First-principles data

Crystal, Space group, System, Functional, Volume [Å³/atom], experimental value
MnSn2, "I4/mcm, tetragonal", -, rev-vdW-DF2, 19, volume = 20.13 Å³/atom (diffraction)
KCaBr3, "Cmcm, orthorhombic", biaxially strained by -1.5% in the (001) plane, HSE, 32, -